## Li2S4SiSr in I-42m, no. 121
r²SCAN results
calculated bandgap: 3.19 eV
measured: band gap = 3.94 eV (powder, 295 K, diffuse reflectance)

## Al3FeLu2 in R-3m, no. 166, (12-32) surface plane
r²SCAN results
E_surf: 1.62 J m-2

## Rb6MgBr8 in Fm-3m
HSE06 results
calculated minimum vertical gap between the valence and conduction bands: 5.18 eV

## C4H2ON3ClF6 in P21/c, no. 14
r2SCAN+D4 results
calculated minimum vertical gap between the valence and conduction bands: 4.96 eV

## Al2CaO4 in P21/m, no. 11
r²SCAN results
mean atomic volume: 10.3 Å³ per atom
measured: Al2CaO4 (P21/c): volume = 12.76 Å³/atom (diffraction)

## AsPSiZn in I212121, no. 24
r2SCAN+rVV10 results
compression modulus: 87 GPa

## lithium niobite (LiNbO2)
HSE06 results
mean atomic volume: 9.4 Å³ per atom
measured: volume = 9.66 Å³/atom (diffraction)

## As4Ca3U in I4/mmm, no. 139
r2SCAN+rVV10 results
modulus of rigidity (G): 35 GPa
E: 89 GPa

## Sc2Zn in Cmcm, no. 63, (011) surface plane
r²SCAN results
electron work function: 3.29 eV

## Cr2GaC in P63/mmc
r²SCAN results
E_f: -0.10 eV atom⁻¹

## GeSc2Te4 in C2/m, no. 12
derived from r2SCAN and from the RPA on the volume (on r2SCAN's orbitals) results
relative shrinkage in the random-phase approximation (RPA): 2.6 %

## C1b MnPtSn, (111) surface plane
r²SCAN results
E_surf: 1.04 J m-2

## Ba2Ag2O5 in Pna21
r2SCAN+U+rVV10 results
compression modulus: 39 GPa

## CaCu2Zn9 in I41/amd, no. 141
HSEsol results
E_f: -0.20 eV atom⁻¹

## CuNaO2 in C2/m, no. 12, (10-1) surface plane
r²SCAN results
ionization potential (IP): 5.58 eV

## CaGeTe2 in R-3m, no. 166
r²SCAN results
modulus of rigidity (G): 30 GPa
E: 74 GPa